DFT results

We ran r2SCAN+rVV10 on B2 NiAl (Pm-3m) and found that its volume per atom is 11.7 Å^3/atom. In the lab, it shows a volume of 11.96 Å³/atom (diffraction).
We ran BLYP on AlCu (P-6m2) (on the lattice of TiCu) and found that its computed band-gap energy is 0.00 eV. When unstrained AlCu (body-centered orthorhombic) is measured, the band gap is 0 eV (metallic, no gap).
We ran DFT-PBEsol on CsRbW4O12 (F-43m) and found that its D(E) averaged from about 0.4 eV below to about 0.4 eV above EF is 0.504 states/eV per atom.
When hcp Ru (P63/mmc) is calculated with r2SCAN+D3(BJ) (remark: without LO-TO splitting), the highest Γ-point phonon frequency is 265 1/cm.
We ran DFT-PBEsol on Li6CdCl8 (Fm-3m) and found that its electron effective mass is 0.47 m₀.
When PtNiGeSi (Pm) (-2% biaxial strain in the (010) plane) is calculated with DFT-PBE, the unit-cell parameter a is 5.326 Å, the b-axis length is 3.659 Å, the cell length c is 5.890 Å, the mass density is 10.26 g/cm³, the mean nearest-neighbor separation is 2.367 Å and the min. Ni–1NN distance is 2.276 Å.
When spinel ZnGa2O4 is calculated with DFT-PBEsol, the volume per atom is 10.4 Å^3/atom.
We ran DFT-PBEsol on hexagonal diamond Sn (-2% biaxial strain in the (11-20) plane) and found that its volume per atom is 34.0 Å^3/atom. Measurements on unstrained Sn (I41/amd) find a volume of 27.05 Å³/atom (diffraction).
We ran DFT-PBEsol on antiperovskite Ca3PbO (at 1 GPa) and found that its volume per atom is 21.8 Å^3/atom. When Ca3PbO (Pm-3m) at ambient pressure is measured, the volume is 22.77 Å³/atom (diffraction).
We ran PET-OMat-S (machine-learned potential) on a sheet of HfTiSe2Te2 (+2.4% uniaxial strain in its plane, at right angles to a shortest lattice vector) and found that its E(ε) − E(0) is 3.426 meV atom⁻¹ and its uniaxial stress (tension positive) is 1.119 N/m.
We ran DFT-PBEsol on Zn2InAl3O8 (R-3m) (at 4 GPa) and found that its hole effective mass (harmonic mean over directions) is 1.763 m₀.
When α-CsSnBr3 (at 0.5 GPa) is calculated with PET-OMat-S (machine-learned potential), the volume per atom is 40.1 Å^3/atom.
We ran PET-OMat-S (machine-learned potential) on SiGe (P-6m2) and found that its volume per atom is 22.0 Å^3/atom.
We ran DFT-r2SCAN on a freestanding sheet of HfBiCl (+2% biaxial strain in its plane) and found that its D(E) averaged from about 0.2 eV below to about 0.2 eV above EF is 0.575 states/eV per atom and its average in-plane stress σ2D (+ tensile, − compressive) is 1.938 N/m.
We ran DFT-PBEsol on Bi2InGaO6 (P-6m2) (at 6 GPa) and found that its volume per atom is 13.8 Å^3/atom.
When SbTe (Fm-3m) (on the lattice of BiTe) is calculated with DFT-PBEsol, the mean nearest-neighbor separation is 3.198 Å and the mean bond length between the Sb site and its 6 nearest neighbours is 3.198 Å.
When Co2NiNb2O8 (C2/c) is calculated with PBE+U, the unit-cell parameter a is 19.15 Å, the b-axis length is 5.983 Å, the cell length c is 5.178 Å and the ∠(a, c) of the conventional cell is 91.10 degrees.
When NbV (Cmmm) (-1.2% biaxial strain in the (010) plane) is calculated with MACE-MPA-0 (machine-learned potential), the volume per atom is 15.8 Å^3/atom.
We ran DFT-PBE on HgZnTe2 (P-4m2) (-3% uniaxial strain along [001]) (remark: without LO-TO splitting) and found that its highest Γ-point phonon frequency is 161 1/cm.
We ran DFT-PBEsol on MnPO4 (Cmcm) (+2% biaxial strain in the (001) plane) (remark: doubtful: it includes the strain energy of another functional's geometry) and found that its E(ε) − E(0) is 13.14 meV atom⁻¹.
We ran LAK on WZ InP and found that its transverse acoustic velocity vT in polycrystalline form is 2.527 km s⁻¹ and its elastic-constant Debye temperature TD is 281.4 K. Measurements on InP (F-43m) find a Debye temperature of 425 K. Measurements on InP (zincblende, F-43m) find a transverse speed of sound of 3.1 km/s (300 K).
We ran PET-MAD-S 1.6 (machine-learned potential) on Ru3AgS3 (P63/m) and found that its lowest optical-branch frequency at the BZ center (negative for an imaginary mode) is 51.74 1/cm.
We ran DFT-PBE on Fe2Sb (P4/nmm) and found that its D(E) averaged from about 0.2 eV below to about 0.2 eV above EF is 0.801 states/eV per atom, its electron spin polarization in an energy window around EF is -32.30 % and its maximum site-projected spin moment is 2.536 μB.
When PbSiCSn (Cm) (at 1.5 GPa) is calculated with DFT-PBEsol (remark: doubtful: the cells may differ in a second way, such as a distortion that only some of them made, so their differences needn't come from the stated change), the unit-cell parameter a is 26.61 Å, the cell length c is 5.703 Å, the mass density is 7.635 g/cm³ and the volumetric strain is -3.836 %.